[DFT-PBE] USi3 (space group #221): lattice parameter along the a axis = 4.023 Å [experimental value: a = 4.04 Å (Cu3Au type)]
[B3LYP] Sr3Cu2Sc2O5S2 (space group I4/mmm): lattice parameter along the a axis = 4.104 Å, unit-cell edge length c = 26.568 Å [experimental value: a = 4.07, c = 26.02 Å (powder X-ray diffraction)]
[revPBE] Heusler LiPd2Ge: lattice parameter along the a axis = 6.124 Å [experimental value: a = 6.008 Å (Heusler L21, 300 K, powder XRD)]
[r2SCAN+D3] CeRh3 (space group #221): lattice parameter along the a axis = 4.011 Å [experimental value: a = 4.037 Å (Cu3Au type)]
[r2SCAN+D4] cubic SrF2: lattice parameter along the a axis = 5.780 Å [experimental value: a = 5.8 Å]
[RPBE] K2CuNbS4 (space group #70): lattice parameter along the a axis = 5.648 Å, b-axis length = 13.903 Å, unit-cell edge length c = 24.495 Å [experimental value: a = 5.585, b = 13.132, c = 23.126 Å (diffraction, on the paper's own axes)]
[DFT-r2SCAN] U3Si (space group #140): lattice parameter along the a axis = 5.979 Å, unit-cell edge length c = 8.536 Å [experimental value: a = 6.03, c = 8.696 Å (δ, phase stable below 765 C)]
[DFT-PBE] hcp Os: lattice parameter along the a axis = 2.754 Å, unit-cell edge length c = 4.346 Å [experimental value: a = 2.74, c = 4.33 Å (hexagonal)]